First-principles data

* Hg4CdSe5 (I-4m2): HSEsol formation energy per atom -0.40 eV per atom
* chalcopyrite GaAlAs2 (I-42d): TASK calculated offset of the lowest direct gap above the band gap from the TASK meta-GGA 0.00 eV
* Bi$_{2}$Pd$_{3}$Sr (C2/m, No. 12), (20$\bar{1}$) facet: r²SCAN+rVV10 work function φ 2.96 eV
* Al$_{5}$NbTi$_{2}$ (P4/mmm, No. 123): r2SCAN meta-GGA average volume per atom 15.9 Å3/atom
* LuAlB4 (Pbam): r2SCAN meta-GGA shear modulus G 160 GPa, elastic modulus 374 GPa
* HfTe$_{4}$ (P4/mcc, No. 124), (210) facet: r²SCAN+rVV10 work function φ 4.62 eV
* SnNb$_{2}$C MAX phase: r2SCAN meta-GGA superconducting gap variation over the Fermi surface (r2SCAN) 55 %, clean-limit coherence length (r2SCAN) 566 nm, London magnetic penetration depth of the defect-free crystal from r2SCAN 43 nm, λ$_{ep}$⟨(ħω)²⟩ with the r²SCAN functional 534 meV², r2SCAN logarithmically averaged phonon energy ħω_log 22.7 meV, clean-limit depairing current density 9.46 MA/cm²
* MoCdTeO$_{6}$ (P$\bar{4}$2$_{1}$m, No. 113): r²SCAN, of the electrons alone, at long wavelengths birefringence Δn 0.229, index of refraction 2.112 [experiment: size of the birefringence 0.2219 (at 1546.7 nm, optically negative, ordinary less extraordinary index)]
* Cd$_{2}$EuI$_{6}$ (R$\bar{3}$m, No. 166): r²SCAN+rVV10 (remark: without scattering by spins) direction-averaged phonon thermal conductivity of the isotopically pure crystal at 300 K from the Boltzmann transport equation with r2SCAN 0.80 W m-1 K-1
* Rb$_{3}$BP$_{2}$ (C2/c, No. 15): Boltzmann equation in r²SCAN off-diagonal fraction κ$_{OD}$/κ$_{L}$ at 300 K (BTE, r2SCAN) 23.13 %, ratio of κ$_{L}$ in the most conductive direction to that in the least conductive at 300 K (Boltzmann transport, r²SCAN) 1.63, worst-direction phonon thermal conductivity k$_{ph}$ at 300 K (Boltzmann transport, r2SCAN) 0.47 W m-1 K-1, average frequency-normalised phonon linewidth at 300 K (Boltzmann transport, r2SCAN) 6.96 %, average lattice thermal conductivity at 300 K (r2SCAN) 0.608 W m-1 K-1
* Sr$_{2}$Sb$_{2}$O$_{7}$ weberite: HSEsol calculated band gap 3.53 eV [experiment: band gap 4.0 eV (weberite)]
* Sn$_{2}$Al$_{2}$O$_{7}$ (C2/c, No. 15): G0W0@r²SCAN (with r²SCAN's spin-orbit coupling added) calculated direct QP gap (G₀W₀+SOC) 4.98 eV, calculated ΔE$_{g}$ (direct minus fundamental, SOC-corrected G0W0) 0.00 eV